DFT results

formula; space group; system; observed; method; remark; result
AlSb; P42/mnm; -; AlSb (phase not stated): band gap 1.6 eV (indirect, approximate absorption edge, optical absorption); r²SCANh; -; calculated band gap 1.49 eV
antifluorite Rb2O; -; -; volume 25.52 Å³/atom (diffraction); PET-MAD-S 1.6+D3(BJ) (machine-learned potential); -; volume 25.1 Å³ per atom
MgTiAgIn; P4mm; -; -; vdW-DF; -; "density of states within about 0.2 eV of the Fermi level 0.758 states/eV per atom; mean Fermi velocity 3.358 10⁵ m/s"
Cs2AgBr; P4/mmm; -; -; GGA-PBEsol; -; formation energy -0.85 eV per atom
CsAg2RhF6; R-3; +1.6% uniaxial strain along [11-20], other dimensions held; -; r²SCAN; -; "energy relative to the unstrained cell 0.987 meV/atom; uniaxial stress, positive in tension 1.112 GPa"
La2Au3Sb; Pmm2; -; -; HSE; doubtful: it includes the strain energy of another functional's geometry; formation energy -0.94 eV per atom
calcite-type CdCO3; -; at 3 GPa; CdCO3 (R-3c): bulk modulus 98 GPa (powder, 295 K, X-ray P-V data to 7.3 GPa); GGA-PBEsol; -; bulk modulus 118 GPa
LiLa2AuO2Te2; P-4m2; +1.5% biaxial strain in the (001) plane, other dimensions held; -; GGA-PBEsol; doubtful; "mean electronic relative permittivity 8.817; long-wavelength refractive index (mean over directions) 2.969"
Pd3AgCu2; P-3m1; [11-20]–[0001] shear strain: +2.4%; -; r²SCAN; -; lowest optical phonon at the zone centre (negative if imaginary) 45.72 cm⁻¹
Sr2AgO4; I4/mmm; -; -; LDA; -; lowest optical phonon at the zone centre (negative if imaginary) 96.00 cm⁻¹
LaCuOS; P4/nmm; -; -; r²SCAN; without LO-TO splitting; highest zone-center phonon 469 cm⁻¹
Mn3Co; Pm-3m; -; -; PET-OMAD-S (machine-learned potential); -; bulk modulus 282 GPa
NbAuAg; Cmme; -; -; GGA-PBEsol; -; bulk modulus 160 GPa
NbCdI4; C2/m; -; -; BEEF-vdW; -; formation energy -0.53 eV per atom
InGaAlP2As; Cm; -; -; r²SCAN; -; static dielectric constant 11.8
NiPd3In8; Pm-3m; -; -; SCAN+rVV10; -; volume 20.7 Å³ per atom